Simulation summary

sodium magnesium aluminum sulfide (NaMg₂AlS₄) in I4̄2m, biaxially strained by -1.2% in the (100) plane
functional: HSE06
calculated minimum direct band gap: 4.559 eV

Li2GeI4 in C2/m, on the lattice of Li2SnI4
functional: HSE06
calculated minimum direct band gap: 3.354 eV

calcium lanthanum gold arsenide (CaLaAu₂As₂) in P3̄m1
functional: r2SCAN+rVV10
V/N: 22.9 A^3/atom

rubidium sodium tantalum selenide (RbNa₂TaSe₄) in I4̄2m
functional: r2SCAN
electron band mass: 1.04 m0

cesium thallium chloride (Cs₂TlCl₃) in Immm
functional: r2SCAN+SOC
formation energy from the elements: -1.85 eV per atom

ordered W₃Ge₀.₅Si₀.₅ in Pm3̄
functional: SevenNet-0 (machine-learned potential)
lowest optical phonon frequency at Γ (imaginary shown as negative): 67.34 cm-1

TaSn₂ intermetallic in I4/mcm
functional: WC
density of states N(E) averaged over approximately EF ± 0.4 eV: 0.562 states/eV per atom

wurtzite BAs in P63mc, at 4 GPa
functional: PBEsol
remark: without LO-TO splitting
highest-frequency Γ mode without LO–TO splitting: 724 cm-1
experiment: BAs (zinc blende, F-43m) at ambient pressure: highest zone-centre phonon 698 cm⁻¹ (single crystal, 294 K, Raman spectroscopy)

strontium titanium antimonide (SrTiSb) in I4/mmm
functional: PBEsol
B0: 43 GPa

barium calcium zinc telluride (BaCaZnTe₃) in Cmcm
functional: r2SCAN+D3(BJ)
formation energy from the elements: -1.51 eV per atom

KCu3O2 in P-3m1
functional: PBEsol
hole effective mass mh* harmonically averaged over directions: 0.821 m0
Voigt–Reuss–Hill shear modulus: 6.42 GPa
aggregate Young's modulus Y (VRH): 17.39 GPa
c11: 50.82 GPa
c12: 24.16 GPa

C49 zirconium disilicide, uniaxial [100] strain of -1.5%
functional: r2SCAN
density of states N(E) averaged over approximately EF ± 0.2 eV: 0.224 states/eV per atom
energy difference ΔE with respect to the unstrained lattice: 2.530 meV atom⁻¹
uniaxial stress (tension positive): -3.212 GPa

calcium rhodium carbide (Ca₃RhC₄) in C2/m
functional: r2SCAN
mass density: 3.510 g/cc
mean nearest-neighbor separation: 1.866 Å
unit-cell parameter a: 17.01 Å
cell length b: 3.746 Å
unit cell dimension c: 4.051 Å
lattice angle β of the conventional cell: 96.30 deg

La2Co4SiGe3 in Amm2
functional: SevenNet-l3i5 (machine-learned potential)
Voigt–Reuss–Hill shear modulus: 40.72 GPa
aggregate Young's modulus Y (VRH): 108.9 GPa
Γ-point frequency of the computational cell's topmost phonon branch: 337.3 cm-1
energy of mixing ΔE_mix (reference states: LaCo₂Ge₂ and LaCo₂Si₂, both in space group I4/mmm): -0.272 meV atom⁻¹
ν (Hill average): 0.337
longitudinal sound speed in the polycrystalline material: 4.726 km/s

rubidium iron sulfide (RbFeS₂) in C2/c
functional: PBEsol
formation energy from the elements: -0.88 eV per atom

V₃Cu₂ intermetallic in I4/mmm, at p = 9 GPa
functional: PBEsol
calculated band-gap energy: 0.00 eV

Ba2PbF6 in Immm, +0.8% biaxial strain in the (010) plane
functional: r2SCAN+SOC
energy difference ΔE with respect to the unstrained lattice: 0.754 meV atom⁻¹
mean in-plane normal stress in the tension-positive convention: 0.795 GPa

KRbLaBiSe₄ in P2/m
functional: r2SCAN
mass density: 5.026 g/cc
mean nearest-neighbor separation: 3.100 Å
unit-cell parameter a: 7.588 Å
cell length b: 4.384 Å
unit cell dimension c: 8.228 Å
lattice angle β of the conventional cell: 107.9 deg

ordered Mg₀.₅Zn₀.₅O in P4̄m2
functional: HSE06
calculated minimum direct band gap: 3.551 eV
experiment: Mg0.5Zn0.5O (alloy, P63mc): band gap 4.5 eV (film)

ordered In₀.₂₅Ga₀.₂₅Al₀.₅Sb in P4̄m2
functional: PBEsol+D3
remark: doubtful
electron band mass: 0.12 m0

Ga₂AlPAs₂ in P3m1, biaxially strained by +0.75% in the (0001) plane
functional: HSE06
calculated minimum direct band gap: 1.937 eV

MgCd3S3Se in P3m1, at 1 GPa
functional: r2SCAN+D4
static dielectric constant κ: 8.1

ordered InP₀.₂₅As₀.₂₅Sb₀.₅ in Pmm2
functional: r2SCAN
remark: without LO-TO splitting
highest-frequency Γ mode without LO–TO splitting: 283 cm-1

lithium lanthanum niobium oxide (LiLa₂NbO₆) in P2₁/c
functional: r2SCAN
static dielectric constant κ: 33.7